compound, symmetry, case, expt., method, remark, result
PdNiGeSi, Pmn2_1, "(100) biaxial strain, ε = -1%", -, revPBE, -, computed bandgap energy 0.00 eV
Fe3Co4, R-3m, -, -, DFT-PBE, doubtful: it includes the strain energy of another functional's geometry, E_f 0.27 eV per atom
cubic ScN, -, -, "formation enthalpy = -284.5 kJ/mol, or -1.474 eV/atom (single crystal, 298 K)", DFT-PBEsol, -, E_f -2.08 eV per atom
ScYN2, P3m1, fixed ScInN2 cell, -, DFT-PBEsol, without LO-TO splitting, highest phonon wavenumber at q = 0 (without LO–TO splitting) 592 cm^-1
Ti2NBr, P-6m2, -, -, DFT-PBEsol, -, softest optical mode frequency at q = 0 (negative if unstable) 164.8 cm^-1
Mg3ZnS4, Pm-3m, "(001) biaxial strain, ε = -0.75%", -, RPBE, without LO-TO splitting, highest phonon wavenumber at q = 0 (without LO–TO splitting) 300 cm^-1
MgZnO2, Cm, -, "MgZnO2 (alloy, P63mc): band gap = 4.5 eV (film)", DFT-PBEsol, -, computed direct band gap 1.870 eV
PbSnSSe, P4/mmm, -1% axial strain in the [110] direction, -, PET-OMat-S (machine-learned potential), -, softest optical mode frequency at q = 0 (negative if unstable) -112.4 cm^-1
Pt2MnGa, Fm-3m, on the lattice of Co2MnGa, -, DFT-PBEsol, -, highest spin moment of any atom 3.095 μ_B
CSi2, P-3m1, +1.5% axial strain in the [11-20] direction, -, DFT-PBEsol, -, density of electronic states g(E) within roughly 0.2 eV on either side of the Fermi level 0.205 states/eV per atom; E_strain 1.409 meV per atom; uniaxial tensile stress (negative in compression) 2.744 GPa
NaLiNb2O6, R3, shear strain of +1.5% between the [0001] and [11-20] directions, -, PBE0, -, computed direct band gap 5.306 eV
Cd3SeTe2, P3m1, +2% axial strain in the [0001] direction, -, HSE06@PBE, -, computed direct band gap 0.833 eV
B-type Sc2O3, C2/m, +4.5% uniaxial strain along [001], "unstrained Sc2O3 (Ia-3): volume = 11.89 Å³/atom (296 K, diffraction)", rigid-ion Morse (force field), doubtful: it relaxed to a cell whose proportions differ from the given one's by over 8%, mean atomic volume 11.6 A^3/atom
Sn4Ge3Si5, Cm, at 8 GPa, -, DFT-r2SCAN, -, mean atomic volume 24.3 A^3/atom
Zr4AlIn, P-6m2, -, -, rSCAN, doubtful: it includes the strain energy of another functional's geometry, E_f -0.37 eV per atom
spinel MgGa2O4, Fd-3m, -3% biaxial strain in the (001) plane, -, mBJ, doubtful, directionally averaged hole effective mass (harmonic mean) 1.701 m_e